Computed values

Q: What does vdW-DF3-opt1 give for CaNi3Al2 in P6/mmm?
A: The lowest optical-branch frequency at the BZ center (negative for an imaginary mode) is -25.37 1/cm.

Q: What does DFT (LDA) give for trigonal NaCaScF<sub>6</sub> in P3, no. 143 (remark: doubtful)?
A: The hole conductivity effective mass (directional harmonic mean) is 4.145 mₑ.

Q: What does SevenNet-l3i5 (machine-learned potential) give for rhombohedral BaMg<sub>2</sub>As<sub>2</sub>O<sub>8</sub> in R-3, no. 148 (pressure: 3 GPa)?
A: The atomic volume is 13 Å³ per atom.

Task: estimate the MGGAC result for rhombohedral YCd<sub>2</sub>SbO<sub>6</sub> in R3, no. 146.
Answer: hole conductivity effective mass (directional harmonic mean) 2.935 mₑ

Task: estimate the DFT-r2SCAN result for BaSr4N2Se2 in C2/m (remark: doubtful: two programs disagree under PBEsol).
Answer: c lattice constant 8.097 angstrom

Task: estimate the TPSS result for Cu2SnSb in P-6m2.
Answer: electronic DOS in a window of about ±0.4 eV centered on the Fermi energy 0.375 states/eV per atom

Q: What does DFT-HSE06 give for trigonal RbNaZn<sub>2</sub>As<sub>2</sub> in P-3m1, no. 164?
A: The atomic volume is 25 Å³ per atom.

Q: What does DFT-r2SCAN give for monoclinic Al<sub>3</sub>GaO<sub>4</sub> in C2, no. 5?
A: The atomic volume is 13 Å³ per atom.

Q: What does SevenNet-l3i5 (machine-learned potential) give for Ti2MnVPt4 in Cmmm?
A: The bulk elastic modulus is 181 GPa.

Task: estimate the rev-vdW-DF2 result for cubic AuZnGe in F-43m, no. 216.
Answer: electronic DOS in a window of about ±0.2 eV centered on the Fermi energy 0.312 states/eV per atom and average Fermi velocity 10.02 10⁵ m/s

Task: estimate the HSEsol result for tetragonal YTaAs in I4/mmm, no. 139 ((001) in-plane biaxial strain of +2.25%, no out-of-plane cell relaxation).
Answer: lowest optical-branch frequency at the BZ center (negative for an imaginary mode) 119.4 1/cm

Q: What does DFT-PBEsol give for tetragonal CsNa<sub>2</sub>BN<sub>2</sub> in I4/mmm, no. 139?
A: The lowest optical-branch frequency at the BZ center (negative for an imaginary mode) is 88.11 1/cm, the average electronic part of the relative permittivity is 3.761, the long-wavelength index of refraction (isotropic average) is 1.939 and the Δn (n<sub>e</sub> − n<sub>o</sub>) is 0.081.

Task: estimate the BLYP result for Ir2MgAl in P4/mmm.
Answer: electronic DOS in a window of about ±0.2 eV centered on the Fermi energy 0.281 states/eV per atom and average Fermi velocity 8.476 10⁵ m/s

Task: estimate the PET-MAD-S 1.6 (machine-learned potential) result for tetragonal YScAs in P4/nmm, no. 129 (remark: without LO-TO splitting).
Answer: highest optical phonon frequency at Γ 287 1/cm

Task: estimate the PET-OMat-S (machine-learned potential) result for tetragonal LaNi<sub>2</sub>Ga<sub>2</sub> in I4/mmm, no. 139.
Answer: formation energy -0.5 eV/atom

Q: What does DFT-r2SCAN give for tetragonal cadmium diarsenide in I4<sub>1</sub>22, no. 98 (-2.25% [110] uniaxial strain, lateral dimensions fixed) (remark: without LO-TO splitting)?
A: The highest optical phonon frequency at Γ is 259 1/cm.

Task: estimate the DFT (LDA) result for trigonal Rb<sub>2</sub>LiAlF<sub>6</sub> in P-3m1, no. 164 ((11-20) biaxial strain, ε = -2%).
Answer: calculated E<sub>g</sub>^dir 6.786 eV

Q: What does DFT-PBEsol give for Ba2ZrFeO6 in Fm-3m (remark: doubtful)?
A: The bulk elastic modulus is 176 GPa.

Task: estimate the HISS result for ZrHf3Al2C2 in P3m1 (on the lattice of ZrNb3Al2C2).
Answer: calculated band gap 0.0 eV

Task: estimate the rev-vdW-DF2 result for monoclinic Ge<sub>2</sub>SnTe<sub>2</sub>S<sub>2</sub> in Cm, no. 8.
Answer: bulk elastic modulus 33 GPa

Q: What does MACE-MPA-0 (machine-learned potential) give for LiSc2NbO6 in R3 (+1.5% biaxial strain in the (0001) plane) (remark: without LO-TO splitting)?
A: The highest optical phonon frequency at Γ is 693 1/cm.

Q: What does HISS give for Ni2AuAg3 in P4/mmm?
A: The calculated band gap is 0.0 eV.

Q: What does DFT-r2SCAN give for rhombohedral perovskite lanthanum gallium oxide?
A: The lowest optical-branch frequency at the BZ center (negative for an imaginary mode) is 35.90 1/cm, the average κ<sub>L</sub> at 300 K is 3.530 W/m·K, the lattice thermal conductivity perpendicular to the c axis at 300 K is 3.241 W/m·K, the κ<sub>L</sub>,c(300 K) is 4.107 W/m·K and the mean phonon thermal conductivity κ<sub>ph</sub> at 300 K, excluding phonon-isotope scattering is 3.537 W/m·K.

Task: estimate the PET-OMat-S (machine-learned potential) result for Au3Pd2In in P-6m2.
Answer: single-crystal elastic constant C44 37.54 GPa, Poisson's ratio (Voigt–Reuss–Hill average) 0.413, longitudinal sound speed in the polycrystalline material 3.245 km/s, shear sound speed (polycrystalline) 1.252 km/s and Debye temperature Θ<sub>D</sub> from the average sound velocity 161.8 K

Task: estimate the DFT-r2SCAN result for tetragonal MgHg<sub>3</sub>S<sub>4</sub> in P-4m2, no. 115.
Answer: hole conductivity effective mass (directional harmonic mean) 0.223 mₑ

Q: What does HISS give for rhombohedral Cd<sub>4</sub>SnSe<sub>2</sub>Te<sub>3</sub> in R3m, no. 160 (at the lattice parameters of Pb<sub>4</sub>SnSe<sub>2</sub>Te<sub>3</sub>)?
A: The calculated E<sub>g</sub>^dir is 0.789 eV.

Q: What does DFT-PBEsol give for Ti2Cu2InGa in P-6m2 (on the lattice of Ti2Pd2InGa)?
A: The electronic DOS in a window of about ±0.2 eV centered on the Fermi energy is 0.853 states/eV per atom, the orientationally averaged unscreened plasma frequency is 3.895 eV, the basal-plane Drude plasma energy ħω_p is 2.339 eV, the Drude plasma energy ħω_p along the c axis is 5.880 eV, the ρ<sub>0λ</sub> averaged over transport directions is 11.58 10⁻¹⁶ Ω m² and the in-plane ρλ product is 29.05 10⁻¹⁶ Ω m².

Task: estimate the MACE-MPA-0 (machine-learned potential) result for triclinic Cd<sub>3</sub>HgZn<sub>2</sub>Se<sub>6</sub> in P1, no. 1.
Answer: bulk elastic modulus 44 GPa

When unstrained HfSiO4 (I41/amd) is measured, the highest zone-centre phonon is 1018 cm⁻¹ (Raman spectroscopy).
Q: What does SevenNet-l3i5 (machine-learned potential) give for zircon-type hafnium(IV) silicate (+1.5% [001] uniaxial strain, lateral dimensions fixed) (remark: without LO-TO splitting)?
A: The highest optical phonon frequency at Γ is 942 1/cm.

Q: What does DFT-r2SCAN give for rhombohedral B<sub>2</sub>Al<sub>2</sub>P<sub>3</sub>Sb in R3m, no. 160?
A: The atomic volume is 18 Å³ per atom.

Task: estimate the PET-OMAD-S+D3(BJ) (machine-learned potential) result for triclinic As<sub>2</sub>SnSe<sub>5</sub> in P1, no. 1.
Answer: lowest optical-branch frequency at the BZ center (negative for an imaginary mode) 48.24 1/cm

Q: What does DFT-r2SCAN give for Ba4SSe3 in Pmmm?
A: The hole conductivity effective mass (directional harmonic mean) is 0.554 mₑ.